Calculated properties

Q: What does mBJ give for rhombohedral NbNaO3 (R3c)?
A: The electron band mass is 1.06 m₀.

Task: estimate the DFT-PBE result for an atomically thin sheet of ordered SnSe0.5Te0.5 (in-plane εxx = εyy = +2%).
Answer: energy relative to the unstrained structure 8.217 meV/atom and avg. in-plane σ2D (tension > 0) 1.206 N/m

Q: What does CHGNet 0.3.0 (machine-learned potential) give for cubic ordered Si0.5Ge0.5 (Fm-3m)?
A: The mean atomic volume is 17.5 Å^3/atom.

Task: estimate the PET-OMAD-S (machine-learned potential) result for Si-II (-2.4% [110] uniaxial strain).
Answer: mean atomic volume 14.9 Å^3/atom
In experiments on unstrained Si (Fd-3m), the volume is 20.02 Å³/atom (diffraction).

Task: estimate the DFT-PBEsol result for trigonal AlGa2N2As (P3m1).
Answer: E_form -0.44 eV atom⁻¹

Q: What does DFT (r2SCAN) give for InGa3Te2Se2 (P3m1) (at 1 GPa)?
A: The computed energy gap is 0.29 eV.

Task: estimate the DFT-PBE result for SnSi2Ge3 (P3m1) (at 2 GPa).
Answer: mean atomic volume 23.8 Å^3/atom

Task: estimate the MACE-MPA-0 (machine-learned potential) result for rhombohedral WHfCGe (R3m).
Answer: bulk modulus B 162 GPa